{"formula": "Al2B6N5P3", "sg": "P3m1", "xc": "DFT-r2SCAN", "calculated E_g (direct) [eV]": 1.210}
{"formula": "MgAgCl3", "sg": "P-31m", "case": "-1.2% biaxial strain in the (11-20) plane", "xc": "DFT-HSE06", "calculated E_g (direct) [eV]": 4.684}
{"formula": "1T-HfSe2", "case": "at 6 GPa", "xc": "HSE06+D3(BJ)", "remark": "doubtful: the gap is so narrow that the bands may be crossed or inverted", "calculated E_g (direct) [eV]": 1.650, "expt.": "HfSe2 (1T, P-3m1) at ambient pressure: smallest direct gap 2.02 eV (reflectivity)"}
{"formula": "Ba2ZrSnO6", "sg": "I4/m", "xc": "DFT-HSE06", "calculated E_g (direct) [eV]": 5.978, "expt.": "BaZr0.5Sn0.5O3 (alloy, Pm-3m): band gap 4.2 eV (UV-vis diffuse reflectance at room temperature)"}
{"formula": "La6MoO12", "sg": "R-3", "case": "at 6 GPa", "xc": "vdW-DF-cx", "calculated E_g (direct) [eV]": 2.468}
{"formula": "KO2Cl", "sg": "Cmcm", "xc": "DFT-PBEsol", "calculated E_g (direct) [eV]": 2.874}
{"formula": "monoclinic ZrO2", "case": "-2.4% uniaxial strain along [010]", "xc": "evGW0@r2SCAN", "calculated E_g (direct) [eV]": 5.712, "expt.": "unstrained ZrO2 (monoclinic, P21/c): smallest direct gap 5.3 eV (electron energy loss spectroscopy)"}
{"formula": "ScInAl2N4", "sg": "R3m", "case": "+0.5% biaxial strain in the (0001) plane", "xc": "vdW-DF-cx", "calculated E_g (direct) [eV]": 2.433}
{"formula": "K2NaLiTe2", "sg": "P-4m2", "xc": "DFT-r2SCAN", "calculated E_g (direct) [eV]": 2.938}
{"formula": "Sc2AlF9", "sg": "P-3m1", "case": "-2.4% biaxial strain in the (0001) plane", "xc": "DFT-HSE06", "calculated E_g (direct) [eV]": 9.069, "E(ε) − E(0) [meV/atom]": 6.981, "average in-plane stress (tensile positive) [GPa]": -2.917}
{"formula": "ScSnSbTe4", "sg": "R3m", "case": "+2% uniaxial strain along [0001], other dimensions held", "xc": "DFT-HSE06", "calculated E_g (direct) [eV]": 0.757}
{"formula": "NaInS2", "sg": "C2", "xc": "MS2", "calculated E_g (direct) [eV]": 2.140}
{"formula": "BeCdHgTe3", "sg": "P3m1", "xc": "HSE03", "calculated E_g (direct) [eV]": 1.170}
{"formula": "YAsO4", "sg": "I41/a", "case": "on the lattice of ScAsO4", "xc": "AK13", "calculated E_g (direct) [eV]": 5.974}
{"formula": "AlNbO4", "sg": "F-43m", "case": "on the lattice of GaNbO4", "xc": "DSH", "calculated E_g (direct) [eV]": 9.345}
{"formula": "Ga2S3", "sg": "R-3c", "xc": "GW (G0W0@r2SCAN)", "calculated E_g (direct) [eV]": 1.895, "expt.": "Ga2S3 (Cc): band gap 3.2 eV"}
{"formula": "Cu2CdSiSe2Te2", "sg": "Fmm2", "xc": "DFT-HSE06", "calculated E_g (direct) [eV]": 1.161}
{"formula": "CO2", "sg": "C2221", "xc": "MS0", "calculated E_g (direct) [eV]": 8.053}
{"formula": "Mg3Cd3Se2Te4", "sg": "P3m1", "case": "-1% biaxial strain in the (0001) plane", "xc": "DFT-PBEsol", "calculated E_g (direct) [eV]": 0.865}
{"formula": "GaB4As4Sb", "sg": "Imm2", "xc": "r2SCAN+SOC", "calculated E_g (direct) [eV]": 0.318}
{"formula": "Zn2HgAsI3", "sg": "Pm", "case": "+2.4% biaxial strain in the (010) plane, other dimensions held", "xc": "sX-LDA", "calculated E_g (direct) [eV]": 1.341}
{"formula": "half-Heusler HfNiPb", "xc": "r2SCAN0", "calculated E_g (direct) [eV]": 2.408}
{"formula": "HgSb2Se2Cl2", "sg": "C2/m", "case": "+1.6% biaxial strain in the (001) plane", "xc": "evGW@r2SCAN", "calculated E_g (direct) [eV]": 1.998}
{"formula": "Ag2Pb2Se3", "sg": "C2/m", "xc": "DD-PBE0", "calculated E_g (direct) [eV]": 0.884}
{"formula": "ZnS", "sg": "P3m1", "xc": "PBEsol0", "calculated E_g (direct) [eV]": 3.944, "expt.": "ZnS (zinc-blende, F-43m): band gap 3.67 eV (298 K, direct, optical absorption)"}
{"formula": "In5GaAl2O12", "sg": "P1", "case": "+3% biaxial strain in the (100) plane, other dimensions held", "xc": "DFT-PBEsol", "calculated E_g (direct) [eV]": 1.595}
{"formula": "CdGeBr6", "sg": "R-3", "xc": "DFT-HSE06", "calculated E_g (direct) [eV]": 1.614}
{"formula": "MgCu2GeSe3Te", "sg": "Cm", "case": "on the lattice of MgCu2SiSe3Te", "xc": "DFT-PBEsol", "calculated E_g (direct) [eV]": 0.167}
{"formula": "wurtzite BP", "case": "+1% uniaxial strain along [11-20]", "xc": "GW (G0W0@HSE06)", "calculated E_g (direct) [eV]": 3.798, "expt.": "BP (F-43m): smallest direct gap 4.25 eV (film, photo- and electroreflectance)"}
{"formula": "KB3S5", "sg": "P1", "case": "+2.4% uniaxial strain along [010], other dimensions held", "xc": "DD-PBE0", "calculated E_g (direct) [eV]": 4.489}
{"formula": "Mg4ZnTe5", "sg": "R3m", "xc": "DD-RSH-CAM+SOC", "calculated E_g (direct) [eV]": 2.817}
{"formula": "CaInAlS4", "sg": "Cmcm", "xc": "DFT-HSE06", "calculated E_g (direct) [eV]": 2.550}